Calculated properties

1. body-centered cubic sodium: PBEsol average volume per atom 36.3 Å³/atom [experiment: volume 39.49 Å³/atom (293 K, diffraction)]
2. tetragonal Ti2HfC3 (I4/mmm): PET-MAD-S 1.6 (machine-learned potential) average volume per atom 11.0 Å³/atom
3. pyrite-type copper disulfide: PBEsol average volume per atom 15.5 Å³/atom [experiment: volume 16.17 Å³/atom (diffraction)]
4. tetragonal titanium orthosilicate (I-4m2), uniaxially strained by +1.2% along [110]: PET-OMat-S (machine-learned potential) average volume per atom 10.4 Å³/atom